Simulation summary

formula  space group  case  theory  volume per atom [Å³/atom]  expt.
hexagonal MoReS2Se2  P-6m2, hexagonal  -1.6% biaxial strain in the (0001) plane  PBE+D3(BJ)  18  -
WC-type tantalum mononitride  -  -  GGA-PBE  11  volume 10.78 Å³/atom (diffraction)
orthorhombic Ba2SrTi3O9  Cmmm, orthorhombic  -  r²SCAN  12  -
fluorite-type SiO2  Fm-3m  -  rigid-ion Morse (force field)  8  SiO2 (P3121): volume 12.62 Å³/atom (diffraction)
tetragonal GaAl2SbAs2  I-4m2, tetragonal  at 6 GPa  SevenNet-l3i5 (machine-learned potential)  24  -
trigonal Zn2SSe  P3m1, trigonal  -1% uniaxial strain along [0001]  MACE-MPA-0 (machine-learned potential)  22  -
B1 cesium iodide  -  -  PBE+D3(BJ)  57  CsI (Pm-3m): volume 47.62 Å³/atom (diffraction)
cubic Co3TlN  Pm-3m, cubic  spins ferromagnetic  GGA-PBEsol  11  -